Computed values

BaGa4O7 in C2/c, (001) surface
functional: r2SCAN
remark: with the H2O and NH3 split
adsorption energy difference (H$_{2}$O minus NH$_{3}$) at a metal or metalloid cation site: -0.38 eV

Hf4ON in P21/c, (21-1) surface
functional: r2SCAN+rVV10
surface formation energy: 2.45 J m-2

Ti$_{6}$AuZn in Fm$\bar{3}$m
functional: r2SCAN
volumetric mass density: 6.88 g/cm^3
energy relative to competing phases: 84 meV/atom
cohesive energy of the solid: 4.30 eV per atom
Fermi-level density of states: 1.00 per eV per atom

orthorhombic Ag$_{2}$CrO$_{4}$
functional: HSE06
calculated VBM–CBM gap: 2.48 eV
expt.: band gap = 1.75 eV (powder)

N1 Pb1 Sc2 in #194
functional: r2SCAN
formation energy of the most stable exchange antisite pair: 5.09 eV

VS5 in C2/c
functional: r2SCAN+rVV10
volumetric mass density: 2.95 g/cm^3
energy relative to competing phases: 86 meV/atom
cohesive energy of the solid: 3.85 eV per atom
Fermi-level density of states: 0.01 per eV per atom

SrV$_{4}$O$_{10}$ in P$\bar{1}$
functional: r2SCAN+U
volumetric mass density: 3.89 g/cm^3
energy relative to competing phases: -8 meV/atom

Sc31PdAg32 in Im-3m
functional: PBEsol
magnetization M: 0.00 μB per atom

V$_{2}$Mo$_{2}$O$_{11}$ in C2/c
functional: r2SCAN+U
formation enthalpy: -2.01 eV per atom

Ce$_{4}$Ni$_{3}$Pt in Pmm2
functional: r2SCAN
remark: the magnetic order is undecided
magnetization M: 0.52 μB per atom

Hf4SnC3 in P63/mmc
functional: PBEsol
bulk elastic modulus: 185 GPa

ZrTaB$_{4}$ in P6/mmm
functional: r2SCAN
atomic volume: 9.7 A^3/atom

Ruddlesden-Popper Ba$_{2}$ZrO$_{4}$ in I4/mmm
functional: r2SCAN+rVV10
atomic volume: 16.8 A^3/atom
expt.: volume = 17.16 Å³/atom (diffraction)

Hg$_{2}$SiO$_{4}$ in Pnma
functional: HSE06 with spin-orbit coupling where it matters, at 300 K
n-type DOS effective mass m$_{d}$* at the HSE06 level: 0.30 m0

In3PTe3 in Pmn21, (110) surface
functional: r2SCAN
ΔE_H$_{2}$O* (r2SCAN): -0.90 eV
ΔE_NH$_{3}$* (r2SCAN): -1.20 eV
E$_{ads}$(H$_{2}$O) − E$_{ads}$(NH$_{3}$) (r2SCAN): 0.30 eV

PbO$_{2}$ in Pnma, interstitial H (H$_{\mathrm{i}}$)
functional: r2SCAN
binding energy of an extra hydrogen atom to the host lattice: 2.03 eV
V(host + one H atom) − V(host): 7.4 Å3
net cell magnetic moment change ΔM for one added H atom: 0.00 Bohr magnetons

Y$_{4}$CO$_{3}$ in P2/c
functional: r2SCAN, for its lowest face
surface energy: 1.13 J m-2
work function: 2.72 eV

Ag2InGaS4 in I-4
functional: evGW0
calculated VBM–CBM gap: 2.05 eV

BaSiO$_{3}$ in P2$_{1}$/c
functional: r2SCAN+rVV10
atomic volume: 15.2 A^3/atom

ScPt$_{6}$Sb in P4/mmm
functional: r2SCAN
shear modulus μ: 64 GPa
E-modulus: 173 GPa

Sc$_{4}$Te$_{4}$Se in C2/m
functional: r2SCAN
formation enthalpy: -1.51 eV per atom

Ta$_{5}$Se$_{2}$ in I4/mmm
functional: rev-vdW-DF2
magnetization M: 0.00 μB per atom

B2 Mg$_{0.5}$Hg$_{0.5}$
functional: r2SCAN
shear modulus μ: 15 GPa
E-modulus: 42 GPa

Sc$_{2}$OsRh(211) slab in Fm$\bar{3}$m
functional: r2SCAN
vacuum work function: 3.62 eV

Sr$_{3}$IrZn$_{3}$ in C2/m
functional: r2SCAN+rVV10
bulk elastic modulus: 38 GPa

Li$_{2}$CaSiO$_{4}$ in Pmn2$_{1}$
functional: r2SCAN+rVV10
magnetization M: 0.00 μB per atom

Pd6B in C2/c
functional: PBEsol
formation enthalpy: -0.20 eV per atom

Hf$_{5}$CrSb$_{2}$ in I4/mcm
functional: r2SCAN
bulk elastic modulus: 120 GPa

ordered Mg$_{0.75}$Hg$_{0.25}$Te in I$\bar{4}$2m
functional: DD-r2SCANH with spin-orbit coupling
calculated VBM–CBM gap: 2.49 eV

Nb$_{3}$S$_{2}$ in I4/mmm
functional: r2SCAN+D4
barrier height for layer gliding: 8.18 meV/Å²
sliding barrier ΔE$_{slide}$ (larger value if there are two inequivalent gaps): 8.18 meV/Å²

Fe3Al2Si4 in Cmcm, (110) surface, no spin
functional: r2SCAN
vacuum work function: 4.68 eV

Sr$_{2}$Ti$_{3}$Nb$_{4}$O$_{18}$ in P2$_{1}$/c
functional: r2SCAN
formation enthalpy: -3.16 eV per atom